First-principles data

- Ti3Cu4 [I4/mmm], +2% biaxial strain in the (001) plane, other dimensions held: r²SCAN magnetic moment 0.1 μB/atom
- Ta2PtPd [No. 65], +0.5% isotropic strain within the (001) plane: PET-OMat-S (machine-learned potential) (remark: without LO-TO splitting) highest-frequency Γ mode without LO–TO splitting 189 1/cm
- ordered In0.5Al0.5P0.5Sb0.5 [No. 25]: HSE06 computed lowest direct band-gap energy E_dir 0.938 eV
- NaCeS2 [No. 166]: HSE03 computed energy gap 2.1 eV
- Ag2CuMg [No. 25]: PBEsol V/N 16 Å^3/atom
- Mo3Ru2Ni [No. 187]: LDA computed energy gap 0.0 eV
- MgCdS2 [P3m1]: r²SCAN computed energy gap 2.5 eV
- Zr2PdGa [No. 123]: r2SCAN+D3(BJ) (remark: doubtful) avg. Fermi velocity vF 3.494 10⁵ m/s
- CaGa2Si2 [No. 194]: HSE06 (remark: doubtful: it includes the strain energy of another functional's geometry) E_form -0.2 eV atom⁻¹
- ScInS2 [R-3m]: MACE-MPA-0 (machine-learned potential) second-order elastic constant C44 17.14 GPa, VRH Poisson's ratio 0.252, polycrystalline longitudinal sound velocity 4.121 km s⁻¹, polycrystalline transverse sound velocity 2.373 km s⁻¹, Debye temperature from elastic wave velocities 275.7 K
- Cu2InAuSn2 [No. 115]: r²SCAN a-axis length 4.393 angstrom, unit cell dimension c 6.240 angstrom, ρ_calc 9.325 g/cm^3, ⟨dNN⟩ 2.691 angstrom
- TaGa2Al3 [No. 115]: r²SCAN DOS within ~0.2 eV of EF 0.438 states/eV per atom
- alpha-SnTe: PBEsol (remark: doubtful: the cell may not be fully relaxed) ⟨dNN⟩ 3.119 angstrom, shortest interatomic distance involving Sn 3.119 angstrom
- AlB2P2As [No. 119], +2% (001) biaxial strain, out-of-plane dimension fixed: WC computed lowest direct band-gap energy E_dir 0.656 eV
- tetragonal SiS2: PBEsol+D3(BJ) V/N 20 Å^3/atom; vs lab value: volume = 21.34 Å³/atom (diffraction)
- AgAlO2 [No. 122]: HSE06 computed lowest direct band-gap energy E_dir 2.640 eV